Calculated properties

Y2Cu4As5 [I4/mmm, #139] ([110] axis strained uniaxially by -0.8%) was studied in PET-MAD-S 1.6 (machine-learned potential), where its volume equals 17.6 Å³ per atom.

CrReO6 [P4/mmm, #123] (in the unit cell of CrMoO6) was studied in r²SCAN, where its density of states within about 0.2 eV of the Fermi level equals 0.300 states/eV per atom.

Within rVV10, C8H9NOTe [P-1, #2] (pressure: 1.5 GPa) is found to have a volume of 9.9 Å³ per atom.

ordered Zn0.75Hg0.25Se [Pmm2, #25] (ordered, space group Pmm2) was studied in r²SCAN, where its volume equals 24.3 Å³ per atom.

MnPt2Co3 [C2/m, #12] was studied in HISS, where its density of states within about 0.2 eV of the Fermi level equals 0.216 states/eV per atom, its spin polarisation near the Fermi level equals -17.68 % and its largest spin moment on one atom equals 4.143 μB.

Within PBEsol, CuSbS2 [R3m, #160] is found to have a volume of 22.6 Å³ per atom. Experiment gives CuSbS2 (Pnma) a volume of 20.70 Å³/atom (diffraction).

InSb3S2Te4 [Pm, #6] ((001) biaxial strain, ε = +2%) was studied in r²SCAN+D3(BJ), where its volume equals 30.4 Å³ per atom.

CsTlZn2P2 [P-3m1, #164] was studied in r²SCAN, where its elastic Debye temperature equals 245.0 K.

Within r²SCAN, Sr2ZrPt3Sb4 [P-4m2, #115] ((001) biaxial strain, ε = -2.4%) is found to have a lattice constant a of 4.503 Å, a lattice constant c of 11.78 Å, a density of 9.306 g/cm³, a mean distance to the nearest neighbour of 2.864 Å, a shortest distance from Pt to its first shell of neighbours of 2.672 Å and a longest distance from Pt to its first shell of neighbours of 2.829 Å.

Within HSE06, Ag2CuSnS4 [I-42m, #121] is found to have a calculated band gap of 0.00 eV.

Within PBEsol, CsK2Au3Sb2 [R-3m] is found to have a transverse speed of sound in a polycrystal of 1.284 km/s and an elastic Debye temperature of 135.8 K.

C2H6Se6 [P2_1/c, #14] (pressure: 6 GPa) was studied in r²SCAN+D3(BJ), where its longest distance from C to its first shell of neighbours equals 1.425 Å and its change in volume equals -27.28 %.

Sr2MgNbO6 [C2/m, #12] was studied in vdW-DF-cx, where its density of states within about 0.2 eV of the Fermi level equals 0.624 states/eV per atom.

Sc4In3Ge [Pmm2] was studied in r²SCAN, where its density of states within about 0.2 eV of the Fermi level equals 0.796 states/eV per atom.

Within r²SCAN, ordered SnSe0.75S0.25 [C2, #5] is found to have a mean distance from the Sn site to its 6 nearest neighbours of 3.054 Å.

Y2W [I4/mmm, #139] (pressure: 4 GPa) was studied in TM, where its density of states within about 0.2 eV of the Fermi level equals 1.379 states/eV per atom and its mean Fermi velocity equals 3.519 10⁵ m/s.

CaMnPH [P6_3mc, #186] (in the unit cell of CaZnPH) was studied in HSE06, where its largest spin moment on one atom equals 4.327 μB.

Within r²SCAN+D3(BJ), C24H14N2O2Se2 [P21/c] is found to have a volume of 10.3 Å³ per atom.

Al8Ge [I4/mmm, #139] was studied in PBEsol, where its lowest optical phonon at the zone centre (negative if imaginary) equals 87.59 cm⁻¹.

Within PBEsol, Mn2RuGa [P4/mmm, #123] (in the unit cell of Mn2FeGa) is found to have a net magnetic moment of 1.21 μB per atom. As measured, Mn2RuGa (C1b, F-43m) has a saturation moment per atom of 0.1 μB (cubic film).

Sr2Cu3O5 [Cmmm, #65] ([100] axis strained uniaxially by -0.8%) was studied in SevenNet-0 (machine-learned potential), where its energy relative to the unstrained cell equals 0.453 meV/atom and its uniaxial stress, positive in tension equals -1.343 GPa.

Within HSE06, Ru2CuNiAl4 [P4mm, #99] is found to have a volume of 12.9 Å³ per atom.

PNO [I2_12_12_1, #24] was studied in HSE06, where its lattice constant a equals 4.491 Å, its lattice constant b equals 4.820 Å, its lattice constant c equals 7.020 Å, its density equals 2.665 g/cm³ and its mean distance to the nearest neighbour equals 1.570 Å.

Within PBEsol+DMFT, H8Fe3P2O12 [P2_1/c, #14] is found to have a largest lasting moment of a d shell in the paramagnet of 3.879 μB and a largest instantaneous moment of a d shell of 3.894 μB.

Within PET-OMAD-S (machine-learned potential), Au4B4TeSSe6 [P1] is found to have a lowest optical phonon at the zone centre (negative if imaginary) of 29.99 cm⁻¹.

Within PBEsol+DMFT, VSe [Pnma, #62] is found to have a largest lasting moment of a d shell in the paramagnet of 0.301 μB, a largest instantaneous moment of a d shell of 1.894 μB and a mass enhancement of the quasiparticles of 1.416.

Within WC, Zr2Ge [P4/nmm] is found to have a calculated band gap of 0.00 eV.

TaMnPd2 [I4/mmm, #139] was studied in r²SCAN (remark: not the ground state), where its density of states within about 0.2 eV of the Fermi level equals 0.634 states/eV per atom, its mean Fermi velocity equals 4.238 10⁵ m/s, its spin polarisation near the Fermi level equals -52.69 % and its largest spin moment on one atom equals 3.647 μB.

Nb2PtAg3 [Pmm2, #25] was studied in r²SCAN, where its density equals 11.63 g/cm³, its mean distance to the nearest neighbour equals 2.789 Å, its lattice constant a equals 2.804 Å, its lattice constant b equals 4.207 Å, its lattice constant c equals 8.524 Å and its mean distance from the Ag site to its 12 nearest neighbours equals 2.880 Å.

Within HSE06, RbKCuP [P2_1/m, #11] is found to have a density of 3.231 g/cm³, a mean distance to the nearest neighbour of 2.822 Å, a lattice constant a of 6.122 Å, a lattice constant b of 5.908 Å, a lattice constant c of 6.529 Å and a β of the conventional cell of 107.5 °.

Ca2TlGaN2 [P4mm, #99] was studied in LDA, where its formation energy equals -0.76 eV per atom.

Cu3PS4 [P-43m] was studied in GAM, where its calculated smallest direct gap equals 0.899 eV.